Computed values

RuNiCu [Imm2] by rev-vdW-DF2 => density of states within about 0.2 eV of the Fermi level 1.550 states/eV per atom, mean Fermi velocity 2.016 10⁵ m/s
WNi8 [I4/mmm], -1.2% [100] uniaxial strain by optB88-vdW => density of states within about 0.2 eV of the Fermi level 1.182 states/eV per atom
FePt2Pd [Pmmm], on the lattice of FePt2Ni by PBEsol => density of states within about 0.2 eV of the Fermi level 1.002 states/eV per atom, mean Fermi velocity 3.628 10⁵ m/s, spin polarisation near the Fermi level 8.30 %, largest spin moment on one atom 2.843 μB, orbital moment of the most magnetic element 0.072 μB
LaAu [Pm-3m] by AM05 => density of states within about 0.2 eV of the Fermi level 0.926 states/eV per atom, mean Fermi velocity 5.728 10⁵ m/s
CaMn2Sb2 [P-3m1], (0001) in-plane biaxial strain of +3%, no out-of-plane cell relaxation by PBEsol (remark: not the ground state) => density of states within about 0.2 eV of the Fermi level 1.261 states/eV per atom, spin polarisation near the Fermi level -48.19 %, largest spin moment on one atom 3.329 μB, mean in-plane stress, positive in tension 2.035 GPa; vs experiment: unstrained CaMn2Sb2 (P-3m1): ordered moment = 3.46 μB (for Mn, neutron diffraction)
ordered In0.5Ga0.5As0.5Sb0.5 [P4/mmm] by optB88-vdW => density of states within about 0.2 eV of the Fermi level 0.626 states/eV per atom, mean Fermi velocity 7.615 10⁵ m/s
VTaSiC3 [P3m1], +1% [1-100] uniaxial strain by optB88-vdW => density of states within about 0.2 eV of the Fermi level 0.470 states/eV per atom
CrRu3 [Pm-3m], +2.4% [001] uniaxial strain, lateral dimensions fixed by HSE06 => density of states within about 0.2 eV of the Fermi level 0.694 states/eV per atom
VSn2Se6 [C2/m], +3% uniaxial strain along [010], other dimensions held by rev-vdW-DF2 => density of states within about 0.2 eV of the Fermi level 0.587 states/eV per atom, spin polarisation near the Fermi level 49.54 %, largest spin moment on one atom 0.932 μB, energy relative to the unstrained cell 5.183 meV/atom, uniaxial stress, positive in tension 2.241 GPa
MgNb2B6 [P6/mmm] by PBEsol => density of states within about 0.2 eV of the Fermi level 0.160 states/eV per atom
Nb5As [Cmmm] by BEEF-vdW => density of states within about 0.2 eV of the Fermi level 0.816 states/eV per atom
YPd2Al3 [P6/mmm] by r²SCAN+D3(BJ) => density of states within about 0.2 eV of the Fermi level 0.392 states/eV per atom
TmMg3 [Pm-3m] by r2SCAN => density of states within about 0.2 eV of the Fermi level 2.624 states/eV per atom, mean Fermi velocity 1.782 10⁵ m/s, spin polarisation near the Fermi level -73.59 %, largest spin moment on one atom 1.509 μB
Ti3Ru2Al [P4/mmm], using the Ti3Cu2Al cell parameters by vdW-DF-cx => density of states within about 0.2 eV of the Fermi level 0.852 states/eV per atom
WCo7 [Fm-3m], under biaxial strain of -1% in the (001) plane by PBEsol+SOC => density of states within about 0.2 eV of the Fermi level 1.065 states/eV per atom, largest spin moment on one atom 1.779 μB, largest orbital moment on one atom, in size 0.084 μB
Sr3Ga [P4/mmm] by HSE06 => density of states within about 0.2 eV of the Fermi level 0.604 states/eV per atom, shear modulus (Hill average) 11.63 GPa, Young's modulus (Hill average) 28.53 GPa, elastic constant C11 33.65 GPa, elastic constant C12 10.68 GPa, elastic constant C13 11.03 GPa
TlInS [C2/m] by LDA => density of states within about 0.2 eV of the Fermi level 0.154 states/eV per atom
LaNiRhSn2 [P4/nmm] by vdW-DF => density of states within about 0.2 eV of the Fermi level 0.551 states/eV per atom
LaOs2Ge2 [I4/mmm], using the PuOs2Ge2 cell parameters by r2SCAN => density of states within about 0.2 eV of the Fermi level 0.486 states/eV per atom
MgCo4In3 [P4/mmm] by LDA (VWN) => density of states within about 0.2 eV of the Fermi level 0.496 states/eV per atom
ZrHg2Sb [I-4m2] by HSEsol => density of states within about 0.2 eV of the Fermi level 0.378 states/eV per atom, mean Fermi velocity 5.829 10⁵ m/s
VCr2GaB4 [Pmmm] by AM05 => density of states within about 0.2 eV of the Fermi level 0.476 states/eV per atom
CoTaMo4 [Cmmm] by PBEsol => density of states within about 0.2 eV of the Fermi level 1.020 states/eV per atom, spin polarisation near the Fermi level 4.74 %, largest spin moment on one atom 1.348 μB
Nb3MoAs6 [Cm], at 3 GPa by PBEsol => density of states within about 0.2 eV of the Fermi level 0.335 states/eV per atom
Ta6V2Pd [Immm], +1% [010] uniaxial strain by vdW-DF-C09 => density of states within about 0.2 eV of the Fermi level 0.907 states/eV per atom
FeNiLi2 [P4mm] by PBEsol => density of states within about 0.2 eV of the Fermi level 0.883 states/eV per atom, mean Fermi velocity 2.958 10⁵ m/s, spin polarisation near the Fermi level -43.69 %, largest spin moment on one atom 2.396 μB, magnetocrystalline anisotropy (positive for an easy axis) 0.006 meV/atom, magnetocrystalline anisotropy per volume (positive for an easy axis) 0.073 MJ/m³
Ag5Au2 [I4/mmm], -2% biaxial strain in the (100) plane by HSE06 (remark: doubtful: the k-mesh, or the interpolation on it, may be too coarse) => density of states within about 0.2 eV of the Fermi level 0.207 states/eV per atom
MnCuZn6 [Fm-3m] by PBEsol (remark: not the ground state) => density of states within about 0.2 eV of the Fermi level 0.411 states/eV per atom, spin polarisation near the Fermi level 0.49 %, largest spin moment on one atom 2.278 μB
Sc5Mn4Cu [P4/mmm] by r2SCAN => density of states within about 0.2 eV of the Fermi level 1.194 states/eV per atom, spin polarisation near the Fermi level -51.12 %, largest spin moment on one atom 3.367 μB
gamma-Cu3Sn [Fm-3m], at 4 GPa by TM => density of states within about 0.2 eV of the Fermi level 0.204 states/eV per atom, mean Fermi velocity 12.59 10⁵ m/s
Pd2CuGe [Fm-3m], using the Pd2CuSn cell parameters by BEEF-vdW => density of states within about 0.2 eV of the Fermi level 0.642 states/eV per atom, mean Fermi velocity 5.173 10⁵ m/s
AmCl3 [P63/m] by MS0 (remark: doubtful) => density of states within about 0.2 eV of the Fermi level 1.719 states/eV per atom, spin polarisation near the Fermi level 100 %